When SrCaFeN2 (space group C2/m) (-2.25% uniaxial strain along [100], other dimensions held) is calculated with r²SCAN, the net magnetic moment μ is 0.00 μ_B/atom.

We ran GGA-PBEsol on Fe₂InSi (space group P4/mmm, tetragonal) and found that its net magnetic moment μ is 0.35 μ_B/atom.

We ran optB88-vdW+U on CaCrF₆ (space group R3̄m, rhombohedral) (constrained to the SrCrF₆ lattice) and found that its net magnetic moment μ is 0.25 μ_B/atom.

When FNiO₃Sr₂ (space group P4/nmm, tetragonal) is calculated with LDA, the net magnetic moment μ is 0.13 μ_B/atom.

When NiO₆SeSr₂ (space group I4/m, tetragonal) (constrained to the Sr₂NiTeO₆ lattice) is calculated with r²SCAN, the net magnetic moment μ is 0.20 μ_B/atom.

We ran optPBE-vdW on PbCoF4 (space group C2/m) and found that its net magnetic moment μ is 0.50 μ_B/atom.

When CoNi3 (alloy, Fm-3m) is measured, the saturation moment per atom is 0.9625 μB (magnetic induction). When CoNi₃ (space group P6₃/mmc, hexagonal) is calculated with LDA, the net magnetic moment μ is 0.88 μ_B/atom.

We ran optB88-vdW on orthorhombic MnCoSi (space group Pnma) (+1% biaxial strain in the (001) plane) and found that its net magnetic moment μ is 1.08 μ_B/atom.

We ran GGA-PBEsol on MgN₂V (space group R3̄m, rhombohedral) (AFM stacking of FM (0001) layers) and found that its net magnetic moment μ is 0.00 μ_B/atom.

We ran LDA on MgNi₃ (space group I4/mmm, tetragonal) (constrained to the Pd₃Mg lattice) and found that its net magnetic moment μ is 0.30 μ_B/atom.

We ran r²SCAN on FeTa2Ga2 (space group P4/mbm) and found that its net magnetic moment μ is 0.45 μ_B/atom.

We ran AM05 on CoGeRh₂ (space group I4/mmm, tetragonal) (constrained to the Rh₂CoPb lattice) and found that its net magnetic moment μ is 0.61 μ_B/atom.

We ran GGA-PBEsol on Fe5Co6Ga (space group Cmmm) (+0.75% shear strain between [001] and [010]) and found that its net magnetic moment μ is 1.93 μ_B/atom.

In the lab, F6NiPt (R-3) shows a saturation moment per atom of 0.136 μB (LiSbF6 type, 4.2 K, magnetization vs 1/H). We ran LDA on F₆NiPt (space group R3̄, rhombohedral) and found that its net magnetic moment μ is 0.25 μ_B/atom.

We ran MS-B86bl on Co3GaGe2 (space group P6/mmm) and found that its net magnetic moment μ is 0.16 μ_B/atom.

When CoFePdV (space group Pmmm, orthorhombic) is calculated with GGA-PBEsol (remark: doubtful), the net magnetic moment μ is 0.46 μ_B/atom.

We ran HSE12 on Hf₂O₈TiV (space group C222, orthorhombic) ((100) biaxial strain, ε = -2%) and found that its net magnetic moment μ is 0.08 μ_B/atom.

When C₅CrSi₂Ta₂ (space group P3m1, trigonal) is calculated with GGA-PBEsol (remark: doubtful), the net magnetic moment μ is 0.02 μ_B/atom.

We ran LDA on C₁₈H₁₉Br₂FeN₆O₃S₂ (space group Cc, monoclinic) and found that its net magnetic moment μ is 0.10 μ_B/atom.

We ran PBEsol+SOC on Ba₂FeO₆Sr (space group Fm3̄m, cubic) and found that its net magnetic moment μ is 0.40 μ_B/atom.

When O₆Sc₃V (space group R3, rhombohedral) is calculated with SCAN, the net magnetic moment μ is 0.20 μ_B/atom.

We ran r²SCAN on Ba₂FeO₆Pb (space group Fm3̄m, cubic) (3 GPa) (remark: not the ground state) and found that its net magnetic moment μ is 0.40 μ_B/atom.

In the lab, Fe (Im-3m) shows a saturation moment per atom of 2.22 μB (from saturation magnetisation). When A15 Fe is calculated with LAK, the net magnetic moment μ is 2.71 μ_B/atom.

We ran MS-PBEl on LaMnPb₂Ti (space group I4̄m2, tetragonal) (remark: not the ground state; doubtful) and found that its net magnetic moment μ is 0.40 μ_B/atom.